DFT results

We ran r2SCAN+D4 on SbI3Cl6 (space group C2) and found that its cell volume per atom is 35.6 Å³ per atom.
We ran the Hubbard-I limit (on PBEsol, with multiplets scaled to measurement) on LaSmSb (space group I4/mmm) and found that its E(empty 4f) − EF is 0.45 eV and its rare-earth valence (Hubbard-I) is 3.
We ran r2SCAN+U+rVV10 on MnReBr6 (space group Imm2) and found that its magnetization M is 0.00 μB per atom.
When Sr2VMoO6 (space group P21/c) is calculated with r2SCAN+U, the magnetization M is 0.00 μB per atom.
We ran GGA-PBE on CrB-type ZrSi and found that its mass per unit volume is 5.59 g/cc, its formation energy ΔEcp relative to the most competing phases is -93 meV atom⁻¹, its cohesive energy Ec is 6.32 eV per atom and its electronic DOS g(EF) is 0.26 per eV per atom. Experimentally, ZrSi (phase not stated) has a density of 5.5 g/cm³.
When La3RuO4N2 (space group Pc) is calculated with r2SCAN meta-GGA, the mass per unit volume is 6.75 g/cc, the formation energy ΔEcp relative to the most competing phases is 349 meV atom⁻¹ and the cohesive energy Ec is 6.12 eV per atom.
We ran r2SCAN meta-GGA on t-BaSnF4 and found that its heat of formation is -3.34 eV per atom.
We ran r2SCAN meta-GGA on KBa2Nb3O10 (space group Amm2) and found that its cell volume per atom is 14.4 Å³ per atom.
When GdNi2Ir3 (space group P6/mmm) is calculated with r2SCAN meta-GGA, the G is 97 GPa and the Young's modulus of elasticity is 255 GPa.
When wurtz-stannite AgCd2GaS4 is calculated with HSEsol, the cell volume per atom is 22.8 Å³ per atom. In experiments on AgCd2GaS4 (Pmn21), the volume is 23.30 Å³/atom (293 K, diffraction).
When Sr2ZnTeO6 (space group I4/m) is calculated with r2SCAN meta-GGA, the cell volume per atom is 12.6 Å³ per atom.
When LiBiSe2 (space group I41/amd) is calculated with HSE06 hybrid DFT, the calculated minimum direct energy gap is 1.03 eV.
We ran r2SCAN meta-GGA on KSrFe2O6 (space group Fm-3m) and found that its heat of formation is -1.81 eV per atom.
When FeNbI6 (space group P1) is calculated with r2SCAN+U+rVV10, the cell volume per atom is 36.5 Å³ per atom.
When Cs4RbAu5 (space group P4/m) is calculated with GGA-PBE, the cell volume per atom is 40.7 Å³ per atom.
When KBF4 (space group I41/a) is calculated with r2SCAN0, the calculated VBM–CBM gap is 11.79 eV.
When Be2MnF6 (space group C2/c) is calculated with r2SCAN+U+rVV10 (remark: the magnetic order is undecided), the magnetization M is 0.56 μB per atom.
We ran r2SCAN+rVV10 on TlMn2CrO6 (space group P-1) and found that its G is 38 GPa and its Young's modulus of elasticity is 92 GPa.
We ran r2SCAN meta-GGA on Pu2C3-type Y2C3 and found that its magnetization M is 0.00 μB per atom.
When Lu2O2S (space group P63/mmc) is calculated with HSE06 hybrid DFT, the calculated VBM–CBM gap is 4.04 eV. Measurements on Lu2O2S (P-3m1) find an optical gap of 4.48 eV (at an unstated temperature, by diffuse reflectance, on a powder).
We ran r2SCAN+rVV10 on InI3 (space group P21/c) and found that its cell volume per atom is 42.9 Å³ per atom.
We ran r2SCAN+D4 on WMoTe4 (space group P-3m1) and found that its mass per unit volume is 8.44 g/cc and its formation energy ΔEcp relative to the most competing phases is 15 meV atom⁻¹.
We ran r2SCAN meta-GGA on Ta3Mo2Ru3B2 (space group Amm2) and found that its magnetization M is 0.00 μB per atom.
We ran HSE06 hybrid DFT on YSb3F12 (space group R3m) and found that its calculated minimum direct energy gap is 6.71 eV.
We ran r2SCAN+rVV10 on FeMoF6 (space group R-3) and found that its magnetization M is 0.25 μB per atom.
When Nb2O2F3 (space group C2/c) is calculated with r2SCAN meta-GGA, the heat of formation is -3.03 eV per atom.
When Tl3SbS4 (space group I-43m) is calculated with r2SCAN meta-GGA, the mass per unit volume is 6.10 g/cc and the cohesive energy Ec is 2.95 eV per atom. In experiments on Tl3SbS4 (P1), the density is 6.45 g/cm³ (X-ray density, X-ray diffraction).
We ran GGA-PBE on Cs3LiSn4 (space group Pmmn) and found that its magnetization M is 0.00 μB per atom.
When PaHO2 (space group P63/mmc) is calculated with r2SCAN meta-GGA, the calculated VBM–CBM gap is 1.33 eV.
When Bi4Si3O12 (space group P-43m) (no spin) is calculated with r2SCAN meta-GGA, the calculated VBM–CBM gap is 3.98 eV. Experiment gives Bi4Si3O12 (I-43d) an optical gap of 4.35 eV (single crystal, transmission cut-off wavelength).
We ran r2SCAN meta-GGA on YAuO2 (space group P63/mmc) and found that its clamped-ion permittivity ε∞ computed with the r2SCAN functional is 5.13.
When NaInI4 (space group P2/c) is calculated with r2SCAN+rVV10, the magnetization M is 0.00 μB per atom.